{"formula": "Cd5S2Se2Te", "sg": "R3m", "xc": "r²SCAN", "remark": "without LO-TO splitting", "ω_max(Γ) [cm^-1]": 237}
{"formula": "Al₂InScN₄", "sg": "P-4m2", "case": "at a pressure of 15 GPa", "xc": "PET-OMat-S+D3(BJ) (machine-learned potential)", "remark": "without LO-TO splitting", "ω_max(Γ) [cm^-1]": 790}
{"formula": "Ga5NP4", "sg": "Imm2", "xc": "PET-MAD-S 1.6 (machine-learned potential)", "remark": "without LO-TO splitting", "ω_max(Γ) [cm^-1]": 567}
{"formula": "1T-NbTe₂", "sg": "P-3m1", "case": "uniaxially strained by -1.5% along [1-100], zero transverse strain", "xc": "HSE06+D3(BJ)", "remark": "without LO-TO splitting", "ω_max(Γ) [cm^-1]": 286, "experiment": "unstrained NbTe2 (monoclinic distorted 1T, C2/m): highest zone-centre phonon 254.1 cm⁻¹ (Raman spectroscopy)"}